crystal, symmetry, expt., functional, volume [Å³ per atom]
Cd2OTe, I-42d, -, PBEsol, 23.3
α-HGaO2, Pnma, "volume 8.21 Å³/atom (303 K, diffraction)", r²SCAN, 8.2
AgAlGa5Sr, P4mm, -, rMS-RPBEl, 20.7
ordered Zn0.5Cd0.25Hg0.25Se, I-42m, -, PBEsol, 25.3